compound  space group  system  measured  functional  V/N [Å³ per atom]
B2 AuCd  Pm-3m  +0.8% biaxial strain in the (001) plane  unstrained AuCd (Pm-3m): volume = 18.30 Å³/atom (diffraction)  revPBE  20
CaZnGeBi2  P-6m2  -  -  r2SCAN+rVV10  30
LuNaSSe  I41md  +0.5% uniaxial strain along [110]  -  PBE  23
Li2PtGa  F-43m  -  volume = 13.97 Å³/atom (diffraction)  MACE-MPA-0 (machine-learned potential)  14
SrAl2HfO6  R32  -  -  MACE-MPA-0+D3(BJ) (machine-learned potential)  10
SnSi3CGe3  Cm  (001) biaxial strain, ε = -1.5%  -  PBE  20
SrMn2Ta2O9  Cmc21  -  -  PBE+U  13
LuHf2Zr  Pmm2  -  -  PBEsol  23
ordered Ge0.5Sn2.5N4  F-43m  uniaxial strain ∥ [001]: -1.5%  -  PBEsol  13
Fe3Ni5  Pm  -  -  MACE-MPA-0 (machine-learned potential)  11
MnFe2Pd3  P4/mmm  -  -  LDA  13
YAlBN3  P3m1  -  -  rev-vdW-DF2  11